Calculated properties

With DFT (PBEsol), we obtain for LiCuAlGaSe4 (Aem2) an electron effective mass of 0.13 m₀. Calculations on CFN (P4/nmm, #129) with DFT (LDA) yield an electron effective mass of 0.75 m₀. With DFT (r2SCAN), we obtain for SrO2 (I4/mmm, #139) (+2% uniaxial strain along [100]) a V/N of 14.1 Å³/atom. Measurements on unstrained SrO2 (I4/mmm) find a volume of 13.76 Å³/atom (diffraction). Calculations on ordered Mg0.5Zn0.25Cd0.25O (P1, #1) (P1 order) with vdW-DF (remark: doubtful: it includes the strain energy of another functional's geometry) yield an energy relative to the C2/m ordering of 2.681 meV/atom. With MVS, we obtain for a sheet of TaWS2Se2 a calculated electronic band gap of 0.00 eV. With DFT (PBEsol), we obtain for Sr2CoN2O8 (C2/m, #12) (at 2 GPa) (remark: doubtful) a V/N of 12.3 Å³/atom. With HSE06+D3, we obtain for Bi5SbS4Te5 (P3m1, #156) (+2% biaxial strain in the (0001) plane) a calculated smallest direct gap of 0.603 eV, a total energy per atom referenced to zero strain of 6.150 meV/atom and a half-trace of the in-plane stress tensor (compression negative) of 1.625 GPa. Calculations on BaAgCuAs2 (P4/nmm, #129) with r²SCAN+rVV10+SOC yield a formation energy of -0.62 eV/atom. Calculations on CClN (I4mm, #107) (at 2 GPa) with PET-OMAD-S+D3(BJ) (machine-learned potential) yield a V/N of 18.7 Å³/atom. When CClN (Pmmn) at ambient pressure is measured, the volume is 21.63 Å³/atom (diffraction). With PBEsol+DMFT, we obtain for FeCo2Rh (I-4m2) (on the lattice of FeIr2Rh) a calculated electronic band gap of 0.00 eV. Calculations on ordered Sr0.5Ca0.5Co4Sn2 (I422, #97) with TPSS yield a calculated electronic band gap of 0.00 eV. With DFT (PBEsol), we obtain for Zr4RuAlC2 (P-6m2, #187) a V/N of 16.0 Å³/atom. With r²SCAN+rVV10, we obtain for Ba2TaSnO6 (P4/mmm, #123) a V/N of 14.3 Å³/atom. With r²SCAN+D3(BJ), we obtain for SrBi2S4 (R-3m, #166) (R-3m order with 20% unlike pairs) a V/N of 26.0 Å³/atom. With DFT (PBEsol), we obtain for HfMoCo2Si4 (Pmmm, #47) a N(E) within ~0.2 eV of EF of 0.560 states/eV per atom, a G_VRH of 49.14 GPa, an E_Hill of 135.6 GPa, a ν_VRH of 0.380, an isotropic aggregate VP of 5.608 km/s and a S-wave velocity of the polycrystalline material of 2.472 km/s. Calculations on zinc-blende SiGe (F-43m) (-1% uniaxial strain along [001]) with rSCAN yield a hole effective mass mh* harmonically averaged over directions of 0.171 m₀, a total energy per atom referenced to zero strain of 0.817 meV/atom and a uniaxial stress (tension positive) of -1.207 GPa. Calculations on TlH2N (P21/m, #11) (+1.5% biaxial strain in the (001) plane) with B1WC (remark: doubtful: a label or description may not fit the structure that was computed) yield a calculated electronic band gap of 1.53 eV. Calculations on In8As7Sb (P-4m2) with DFT (PBEsol) yield a lowest q = 0 optical phonon frequency ν_opt (minus sign if imaginary) of 43.08 cm^-1. With DFT (r2SCAN), we obtain for LaRhNiSnSb (P4/nmm) (-2% biaxial strain in the (100) plane) a V/N of 20.2 Å³/atom. Calculations on C4H7BrINS2 (Cc, #9) (at 6 GPa) with r²SCAN+D3(BJ) yield a V/N of 11.2 Å³/atom. Experimentally, C4H7BrINS2 (Cc) at ambient pressure has a volume of 14.56 Å³/atom (293 K, diffraction). With EV93, we obtain for La2MoO6 (I-42m, #121) a strong optical absorption onset E_onset at 10 μm⁻¹ of 4.207 eV, a reflectivity R(λ = 589 nm) of 14.06 %, a n(589 nm) of 2.200, an extinction coefficient at 589 nm of 0.000, a n(193 nm) of 2.062 and an extinction coefficient at 193 nm of 0.821. Calculations on CuCNO (P63mc, #186) with DFT (PBEsol) yield a median photon energy hν for optical transitions of 6.038 eV. Calculations on C6H6O7 (P212121, #19) (at 2 GPa) with TASK (remark: doubtful) yield an electron effective mass of 6.20 m₀. With HSEsol, we obtain for K4Cd4As2BiSb (I4mm, #107) a calculated electronic band gap of 0.48 eV.